Calculated properties

Crystal & Symmetry & Functional & Remark & Result & expt. \\
\hline
Zn$_{6}$Ni$_{6}$Ca & Immm, #71 & r²SCAN & - & formation energy -0.23 eV/atom & - \\
Mn$_{2}$BaN$_{3}$ & Cmcm, #63 & r²SCAN & - & bulk modulus 56 GPa & - \\
KAgMnCl4 & P21/m & r²SCAN+U+rVV10 & - & distance to the next valence band of its spin 0.16 eV & - \\
Sn$_{3}$Hf$_{5}$ & P6$_{3}$/mcm, #193 & r²SCAN & - & volume 21.8 Å³/atom & volume 22.19 Å³/atom (diffraction) \\
RhCo$_{2}$Fe$_{3}$ & P4/mmm, #123 & r²SCAN & - & formation energy -0.21 eV/atom & - \\
InAu$_{4}$AgMg$_{2}$ & R-3m, #166 & r²SCAN & - & states at Fermi level with spin-orbit coupling 0.26 per eV per atom & - \\
PtNiSr$_{2}$N & P4/mmm, #123 & r²SCAN & - & colour CIELAB (L*) 75; colour CIELAB (a*) -2; colour CIELAB (b*) -1; colour CIELAB (C*) 2 & - \\
LaIr2SnGe & P4/nmm & r²SCAN & - & elastic constant (C11) 201 GPa; elastic constant (C12) 116 GPa; elastic constant (C13) 116 GPa; elastic constant (C33) 213 GPa; elastic constant (C44) 44.8 GPa; elastic constant (C66) 25.6 GPa & - \\
Ca5In4Sb5 & P4nc & r²SCAN+rVV10 & - & states at the Fermi level per eV per atom of its element (Ca 3d) 0.26; states at the Fermi level per eV per atom of its element (In 5s) 0.085; states at the Fermi level per eV per atom of its element (In 5p) 0.24; states at the Fermi level per eV per atom of its element (Sb 5s) 0.014; states at the Fermi level per eV per atom of its element (Sb 5p) 1.07 & - \\
WPt6Cu & P4/mmm & r²SCAN & - & interband ε2 (3 eV) 21; interband ε2 (5 eV) 6.9 & - \\
Na3AgGe & Cmcm & r²SCAN & - & permittivity at 633 nm (ε1) -3.1; permittivity at 633 nm (ε2) 21 & - \\
CuPd$_{2}$Y$_{2}$ & C2/m, #12 & r²SCAN & - & mean Bader basin volume (Y) 16.0 Å³; mean Bader basin volume (Pd) 25.6 Å³; mean Bader basin volume (Cu) 17.5 Å³ & - \\
Ca$_{2}$Sb$_{2}$O$_{5}$ & Pnma, #62 & r²SCAN & - & electrons per atom (filled shells, Sb 5s) 1.4; band centre from the valence band top (filled shells, Sb 5s) -6.70 eV; electrons per atom (filled shells, Sb 5p) 1.7; band centre from the valence band top (filled shells, Sb 5p) -3.95 eV; electrons per atom (filled shells, O 2p) 5.2; band centre from the valence band top (filled shells, O 2p) -3.07 eV & - \\
Cu$_{2}$Pd$_{5}$Nb & I4/mmm, #139 & r²SCAN & - & interband ε2 (0.5 eV) 45; interband ε2 (0.75 eV) 23; interband ε2 (1 eV) 38; interband ε2 (1.25 eV) 59; interband ε2 (1.5 eV) 53; interband ε2 (2 eV) 29 & - \\
CuIr$_{3}$Sr$_{2}$Sb$_{4}$ & P-4m2, #115 & r²SCAN & - & states at the Fermi level per eV per atom of its element (Sr 4d) 0.34; states at the Fermi level per eV per atom of its element (Ir 5d) 0.59; states at the Fermi level per eV per atom of its element (Cu 3d) 0.14; states at the Fermi level per eV per atom of its element (Sb 5s) 0.038; states at the Fermi level per eV per atom of its element (Sb 5p) 0.37 & - \\
AgSb2TeS3 & R-3m & r²SCAN+rVV10 & - & resistivity times mean free path along worst axis 65.4 ×10⁻¹⁶ Ω m² & - \\
HgPrCsSe$_{3}$ & Cmcm, #63 & r²SCAN+rVV10 & 4f levels left out & gap slope with pressure 21.1 meV/GPa; calculated gap slope with log volume -0.51 eV; calculated least direct gap slope with log volume -0.51 eV; hydrostatic bulk modulus 24.4 GPa & - \\
Cd$_{2}$Fr$_{2}$O$_{3}$ & C2/m, #12 & r²SCAN & - & mean electron effective mass 0.25 m_e & - \\
GaC$_{3}$H$_{7}$S$_{2}$ & P-1, #2 & r²SCAN+rVV10 & - & volume 11.1 Å³/atom & volume 11.56 Å³/atom (180 K, diffraction) \\
Nb2W3Mo & Imma & r²SCAN & - & states at Fermi level with spin-orbit coupling 0.43 per eV per atom & - \\
Cu$_{5}$Pt$_{6}$Si & Immm, #71 & r²SCAN & - & interband ε2 (0.5 eV) 43; interband ε2 (0.75 eV) 32; interband ε2 (1 eV) 26; interband ε2 (1.25 eV) 22; interband ε2 (1.5 eV) 20; interband ε2 (2 eV) 20 & - \\
Ga$_{2}$Ni$_{3}$Mg$_{2}$ & R-3m, #166 & r²SCAN & - & colour CIELAB (L*) 79; colour CIELAB (a*) 3; colour CIELAB (b*) 17; colour CIELAB (C*) 18 & - \\
Pu$_{2}$AgK$_{3}$O$_{9}$ & P-3m1, #164 & r²SCAN & - & volume 15.2 Å³/atom & - \\
Al$_{8}$Ge & I4/mmm, #139 & r²SCAN & - & states at the Fermi level per eV per atom of its element (Al 3p) 0.23; states at the Fermi level per eV per atom of its element (Ge 4s) 0.095; states at the Fermi level per eV per atom of its element (Ge 4p) 0.30 & - \\
PbBe$_{2}$P$_{2}$O$_{8}$ & P2$_{1}$/c, #14 & r²SCAN & - & nearest neighbours (P–O) 1.51 Å; nearest neighbours (Be–O) 1.59 Å; nearest neighbours (Pb–O) 2.56 Å & - \\
Al$_{3}$Pt$_{2}$PdZr$_{3}$ & P-62m, #189 & r²SCAN & - & elastic constant (C11) 255 GPa; elastic constant (C12) 98.0 GPa; elastic constant (C13) 135 GPa; elastic constant (C33) 200 GPa; elastic constant (C44) 94.1 GPa & - \\
CaPtO3 & Cmcm & r²SCAN & - & electron mass (along a) 0.77 m_e; electron mass (along b) 1.1 m_e; electron mass (along c) 6.9 m_e & - \\
Gd$_{3}$CBr$_{5}$ & P-1, #2 & r²SCAN+rVV10 & - & mean electron effective mass 4.40 m_e & - \\
IrCo$_{2}$Hf$_{3}$ & Cmmm, #65 & r²SCAN & - & reflectance (450 nm) 47 %; reflectance (550 nm) 42 %; reflectance (633 nm) 43 %; reflectance (650 nm) 43 % & - \\
ScPd6Cu & Fm-3m & r²SCAN & - & calculated band gap 0.00 eV & - \\
Ac$_{2}$Ge$_{2}$O$_{7}$ & P1, #1 & r²SCAN & - & calculated band gap 4.15 eV & - \\
ZnCu$_{2}$NiSc$_{4}$ & R-3m, #166 & r²SCAN & - & width of hyperbolic range 0.00 eV; mean interband ε2 from 800 to 2500 nm 24 & - \\